Calculated properties

crystal & symmetry & functional & remark & formation enthalpy [eV atom⁻¹] & experimental value \\
\hline
SnSc$_{2}$N$_{3}$ & Immm, #71 & PBEsol & - & -1.1 & - \\
TaZrPb$_{2}$O$_{6}$ & R3m, #160 & SevenNet-0 (machine-learned potential) & - & -2.3 & - \\
Ni3Sn-type Al$_{3}$La & - & PBEsol & - & -0.4 & formation enthalpy -176 kJ/mol, or -0.456 eV/atom (powder, direct calorimetry) \\
NaBiZr2O6 & Imm2 & HSE06 & - & -2.6 & - \\
Au$_{3}$Ba$_{2}$Si & Pmm2, #25 & HSE06 & - & -0.6 & - \\
Ga$_{2}$RuCa & P4/mmm, #123 & PET-OMAD-S (machine-learned potential) & - & -0.4 & - \\
Cd$_{2}$SnSSe$_{2}$ & P3m1, #156 & LAK & doubtful: it includes the strain energy of another functional's geometry & -0.6 & - \\
Rh$_{3}$AsP & I2$_{1}$2$_{1}$2$_{1}$, #24 & optPBE-vdW & - & -0.5 & - \\
CGe13 & I-4m2 & PET-OMat-S (machine-learned potential) & - & 0.2 & - \\
GaCoMn & I4mm, #107 & PET-OMat-S (machine-learned potential) & - & -0.2 & - \\
Mn$_{3}$Cd$_{2}$SSe$_{4}$ & R3m, #160 & r²SCAN+rVV10 & not the ground state; doubtful: it includes the strain energy of another functional's geometry & -0.8 & - \\
CdFe2SiP & I4mm & vdW-DF2 & - & 0.0 & - \\
AuLi$_{3}$Se$_{2}$ & R-3c, #167 & PBEsol+D3(BJ) & - & -0.9 & - \\
CuRhMo$_{2}$ & P4/mmm, #123 & PET-OMAD-S (machine-learned potential) & - & 0.1 & - \\
Al$_{2}$VTi & I4/mmm, #139 & MS2 & doubtful: it includes the strain energy of another functional's geometry & -0.3 & - \\
RhCu2Al & I4/mmm & r2SCAN & - & -0.4 & - \\
SnGaAuS$_{4}$ & I-4, #82 & mBEEF & - & -0.4 & - \\
CoWMo6 & C2/m & PET-OMat-S (machine-learned potential) & not the ground state & 0.1 & - \\
In$_{3}$Ru & P4$_{2}$/mnm, #136 & PBEsol & - & -0.2 & - \\
YScCSe & P-6m2 & MS1 & - & -1.3 & - \\
Zr$_{3}$ScN & Pm-3m, #221 & PBEsol & - & -0.8 & - \\
InBi & P4/nmm & HSE06 & doubtful: it includes the strain energy of another functional's geometry & 0.0 & - \\
CuRh$_{2}$Nb & P4/mmm, #123 & r²SCAN+SOC & - & -0.4 & - \\
Hf4S5Te3 & P3m1 & r²SCAN+rVV10 & - & -1.5 & - \\